compound; space group; case; theory; remark; ionization potential [eV]; experiment
rock-salt LiH (001) surface; -; 4.0 Å film; PBEsol+D3(BJ); -; 3.8; -
rhombohedral SbI3; R-3; sheet, 3 layers; PBE+D3(BJ); -; 6.0; -
ScSbSeTe2; R3m; sheet, 1 layer; PBE+D3(BJ); doubtful; 5.7; -
rhombohedral ScGaO3 (11-20) surface; R3c, #161; 10.3 Å film; DFT-LDA; -; 7.1; -
HfTiO4; P-421m; (100) surface, 4.8 Å film; GGA-PBE; -; 7.8; -
orthorhombic SrSnS3 (010) surface; Pnma, #62; 7.7 Å film; HSE06@PBE; -; 6.1; -
rhombohedral Sb2STe2; R3m, #160; 2D form, 2 layers; PBE+D3(BJ); doubtful; 5.7; -
trigonal BiSbI6; P312, #149; 2D form, 3 layers; r²SCAN+D3(BJ); -; 6.3; -
monoclinic Ge2SSe (010) surface; Cm, #8; 5.8 Å film; GGA-PBEsol; -; 4.7; Ge2SSe (alloy, Pnma): ionisation energy 5.6 eV (XPS)
tetragonal BaO2 (001) surface; -; 10.1 Å film; r²SCAN; -; 4.7; -
tetragonal SnF2 (001) surface; P4_12_12, #92; 8.5 Å film; GGA-PBE; -; 5.9; -
Cd2ZnSeTe2; P3m1; (11-20) surface, 4.4 Å film; HSE06@PBE; -; 6.0; -
CdS; -; (11-20) film, about 8 Å thick, with Se for the outermost S; HSE06@PBE; -; 6.6; -
rhombohedral PbSb2Te4; R-3m, #166; 2D form, 1 layer; rev-vdW-DF2; -; 5.3; -
tetragonal MgZnF4 (100) surface; P-42_1m, #113; 4.7 Å film; GGA-PBE; -; 8.9; -
rhombohedral InScZnO4 (11-20) surface; R3m, #160; 6.8 Å film; r²SCAN; -; 5.7; -
orthorhombic SnSe; Pnma, #62; 2D form, 3 layers; DFT-LDA; -; 4.6; SnSe (orthorhombic (GeS-type, Pnma)): ionisation energy 4.92 eV ((100) face, XPS secondary cut-off)
cassiterite (SnO2); -; (100) face, 12.1 Å film; revTPSS; -; 8.0; SnO2 (P42/mnm): ionisation energy 8.6 eV
Mo4SeS3Te4; -; 2D form; PBE+SOC; doubtful; 4.5; -
hexagonal LiIO3 (10-10) surface; -; 18.7 Å film; GGA-PBEsol; -; 6.5; -
Ruddlesden-Popper Ba2PbO4; I4/mmm; (001) surface, 6.7 Å film; GGA-PBE; -; 3.7; -
hexagonal BN; P-6m2, #187; 2D form, 2 layers; DFT-LDA; doubtful; 6.1; -
alpha-CuInSe2 (110) surface; -; 4.1 Å film; HSE; -; 5.9; CuInSe2 (I-42d): ionisation energy 5.65 eV (single crystal, (011) face, photoelectron spectroscopy)
wurtzite AlSb; P63mc; (10-10) surface, 7.5 Å film; GGA-PBEsol; -; 4.9; AlSb (F-43m): ionisation energy 5.2 eV